GGA-PBEsol gives Ga3AlPN3 [Pm] a volume of 13.0 Å³/atom.
SCAN gives Mg2HfZrRh4 [P4/mmm] a calculated band gap of 0.00 eV.
GGA-PBEsol gives Na2VI3F [Immm] a volume of 27.4 Å³/atom.
rVV10 predicts that ordered WS1.5Te0.5 [P3m1] (under uniaxial strain of -1% in the [11-20] direction) has a volume of 20.2 Å³/atom.
r2SCAN+D3(BJ)+SOC predicts that HfRh2Zn [Fm-3m] has a volume of 14.9 Å³/atom.
r²SCAN gives Pb5ZnS3Se3 [R3] a density of 6.115 g/cm³, a mean distance to the nearest neighbour of 2.678 Å, a lattice constant a of 8.535 Å, a lattice constant c of 18.52 Å and a mean distance from the Pb site to its 4 nearest neighbours of 2.930 Å.
GGA-PBEsol gives FeCoNi2 [P4/mmm] ((001) plane strained biaxially by +2%) a volume of 10.8 Å³/atom.
HSE predicts that dicobalt nitride [Pnnm] (+3.6% [001]/[100] shear strain) has a lowest optical phonon at the zone centre (negative if imaginary) of 150.8 cm⁻¹.
PET-OMAD-S (machine-learned potential) predicts that Hf2In2N [R-3m] has a lowest optical phonon at the zone centre (negative if imaginary) of 66.32 cm⁻¹.
GGA-PBEsol predicts that ordered Ge0.5Si2.5C [Amm2] has a density of states within about 0.2 eV of the Fermi level of 0.148 states/eV per atom.
MACE-MPA-0 (machine-learned potential) gives TaZrCGe [P-6m2] (remark: without LO-TO splitting) a highest zone-center phonon of 507 cm-1.
DFT-LDA predicts that KAuSe2 [P4/mbm] has a volume of 25.3 Å³/atom. In the lab, it shows a volume of 27.16 Å³/atom (diffraction).
LDA+SOC predicts that Na2ThP2 [P-3m1] (under uniaxial strain of +4.5% in the [0001] direction) has a volume of 23.9 Å³/atom.
r2SCAN+SOC predicts that In2B4As3Sb3 [P3m1] has a formation energy of 0.20 eV/atom.
r²SCAN gives GaAl2N3 [I-4m2] (-3% uniaxial strain along [001]) an energy relative to the unstrained cell of 5.436 meV/atom and a uniaxial stress, positive in tension of -4.998 GPa.
HSE predicts that Cs2GeF2Cl4 [I4/mmm] has a calculated smallest direct gap of 4.563 eV.